First-principles data

1. tetragonal Cu2ZnSiSe4 in I-4: DFT-PBEsol calculated energy gap 0.65 eV; vs observed: Cu2ZnSiSe4 (wurtz-stannite, Pmn21): band gap 2.2 eV (300 K, indirect)
2. 4H-SiC, -0.8% (0001) biaxial strain: DFT-PBEsol (remark: without LO-TO splitting) highest phonon wavenumber at q = 0 (without LO–TO splitting) 914 cm-1; vs observed: unstrained SiC (3-layer polytype, F-43m): highest zone-centre phonon 795 cm⁻¹ (Raman)
3. orthorhombic vanadium tungsten nitride VWN2 in Imm2, -3% [100] uniaxial strain: DFT-PBEsol average volume per atom 9.2 Å^3/atom
4. trigonal sodium calcium iron fluoride NaCaFeF6 in P-31c: PBE+U largest atomic spin magnetic moment 4.430 μB
5. wurtzite GaSb in P63mc: DFT-PBEsol (remark: doubtful: the gap is so narrow that the bands may be crossed or inverted) calculated smallest direct gap 0.037 eV; vs observed: GaSb (P63mc): band gap 0.84 eV (nanostructure, monochromated valence EELS onset)
6. tetragonal TeMoO6 in P4mm: SevenNet-l3i5 (machine-learned potential) lowest ω_opt(Γ) (< 0 if imaginary) -119.3 cm-1
7. rhombohedral ZnSb2TiS6 in R3: DFT-PBE mh* (harmonic average over directions) 0.619 mₑ
8. monoclinic tin silicide SnSi11 in C2: DFT (r2SCAN) heat of formation 0.05 eV atom⁻¹
9. cubic Mg3BIn in Pm-3m: DFT-PBE (remark: without LO-TO splitting) highest phonon wavenumber at q = 0 (without LO–TO splitting) 526 cm-1
10. hexagonal yttrium silver oxide YAgO2 in P-6m2, initial structure: P-6m2: DFT-PBE cell length a 4.022 angstrom, c-axis length 4.659 angstrom, density ρ 5.821 g/cc, avg. NN distance rNN 2.322 angstrom, closest interatomic contact involving silver 2.322 angstrom
11. hexagonal WMoS2Se2 in P-6m2, -4.5% (0001) biaxial strain: PET-OMAD-S+D3(BJ) (machine-learned potential) E_strain 68.25 meV atom⁻¹, ⟨σ∥⟩ (tension positive) -14.54 GPa
12. tetragonal barium lead titanium oxide Ba2PbTiO6 in P4/mmm, P = 8 GPa: DFT-PBEsol calculated smallest direct gap 0.832 eV
13. rhombohedral ordered Sn0.25Ge0.75 in R3m, -1% (11-20) biaxial strain: PBE+D3(BJ) average volume per atom 25.9 Å^3/atom
14. tetragonal BiOCl in P4/nmm, P = 6 GPa: GW (G₀W₀@PBEsol) calculated smallest direct gap 3.797 eV; vs observed: BiOCl (P4/nmm) at ambient pressure: smallest direct gap 3.5 eV (298 K, optical absorption)
15. orthorhombic calcium cadmium zinc oxide CaCdZn2O4 in Amm2, +1.5% (010) biaxial strain: hybrid DFT (HSE06) calculated smallest direct gap 2.288 eV
16. TaNbP2 in Imm2, Imm2 order with 33% unlike pairs: DFT-PBE heat of formation -0.99 eV atom⁻¹